With r²SCAN, we obtain for rhombohedral magnesium nitride (Mg3N2) (R-3c, No. 167) (ε_[0001] = +0.5%, uniaxial) (remark: without LO-TO splitting) an ω_max(Γ) of 570 cm^-1.

With PET-MAD-S 1.6 (machine-learned potential), we obtain for tetragonal InSc3Ag2 (P4/mmm, No. 123) (remark: without LO-TO splitting) an ω_max(Γ) of 201 cm^-1.

Calculations on tetragonal Ta4Ru3Al (P4/mmm, No. 123) with GGA-PBEsol (remark: without LO-TO splitting) yield an ω_max(Γ) of 292 cm^-1.

With HSE, we obtain for Ti2PtCuAl2 (P-6m2) (remark: without LO-TO splitting) an ω_max(Γ) of 358 cm^-1.

With HSE, we obtain for Y3RuNi2 (P4/mmm) (remark: without LO-TO splitting) an ω_max(Γ) of 209 cm^-1.

Calculations on monoclinic ScAs3Se4Te2 (Cm, No. 8) (using the ScSb3Se4Te2 cell parameters) with rVV10 (remark: without LO-TO splitting) yield an ω_max(Γ) of 240 cm^-1.

Calculations on orthorhombic TiCoCuAl (Pmmm, No. 47) with GGA-PBEsol (remark: without LO-TO splitting) yield an ω_max(Γ) of 351 cm^-1.

With r²SCAN, we obtain for tetragonal HfZr3Mo4N4 (I4mm, No. 107) (remark: without LO-TO splitting) an ω_max(Γ) of 561 cm^-1.

With AM05, we obtain for InAuI2 (C2/m) (remark: without LO-TO splitting) an ω_max(Γ) of 196 cm^-1.

With r²SCAN, we obtain for tetragonal Ba2HFI2 (P-4m2, No. 115) (uniaxial ε_[110] = +1.6%, ε⊥ = 0) (remark: without LO-TO splitting) an ω_max(Γ) of 769 cm^-1.

Calculations on cubic VFe3 (Pm-3m, No. 221) (ε_[111] = +0.5%, uniaxial) with r²SCAN (remark: doubtful; without LO-TO splitting) yield an ω_max(Γ) of 335 cm^-1.

With PBEsol+D3(BJ), we obtain for LaLiO2 (R-3m) (remark: without LO-TO splitting) an ω_max(Γ) of 826 cm^-1.

Calculations on cubic Ca4Zr3PbO12 (Im-3m, No. 229) with GGA-PBEsol (remark: without LO-TO splitting) yield an ω_max(Γ) of 840 cm^-1.

In the lab, Te2Bi2Se (R-3m) shows a highest zone-centre phonon of 155 cm⁻¹ (at 10 K, by Raman scattering, on a single crystal). Calculations on tetradymite-type Te2Bi2Se (R-3m) with rev-vdW-DF2 (remark: without LO-TO splitting) yield an ω_max(Γ) of 146 cm^-1.

With r²SCAN, we obtain for tetragonal CsMg4P2As (P4/mmm, No. 123) (remark: without LO-TO splitting) an ω_max(Γ) of 355 cm^-1.

In experiments on SiO2 (P42/mnm), the highest zone-centre phonon is 966.2 cm⁻¹ (Raman). Calculations on monoclinic silica (SiO2) (C2, No. 5) with HISS (remark: without LO-TO splitting) yield an ω_max(Γ) of 1263 cm^-1.